Computed values

CsInTe2 (space group I4/mcm) by r2SCAN+rVV10 => volume 39 Å³/atom [measured: CsInTe2 (C2/c): volume 42.56 Å³/atom (293 K, diffraction)]
TmMg5Tl3 (space group Amm2) by r²SCAN => volume 24 Å³/atom
CuSe2TlZn (space group I-4m2) by r²SCAN => volume 22 Å³/atom
Mg4O13S3 (space group I-43m) by GGA-PBE => volume 13 Å³/atom
Hf2S5Sn (space group C2/m), NM calculation by GGA-PBE => volume 30 Å³/atom
As4Ba3Zn2 (space group C2/m) by r2SCAN+rVV10 => volume 28 Å³/atom [measured: volume 28.08 Å³/atom (296 K, diffraction)]
Mn6Pd6Ge5 (space group P-62m) by GGA-PBE => volume 15 Å³/atom
Bi2BrEuO4 (space group P4/mmm) by r²SCAN => volume 18 Å³/atom [measured: volume 17.46 Å³/atom (diffraction)]
As3Be4K (space group R-3m), NM calculation by r²SCAN => volume 17 Å³/atom
Tl2Cu2SiTe4 (space group Ibam) by r2SCAN+rVV10 => volume 28 Å³/atom
ReTcZr (space group R3m) by r²SCAN => volume 17 Å³/atom
Cl4O25W9 (space group P2) by r²SCAN => volume 22 Å³/atom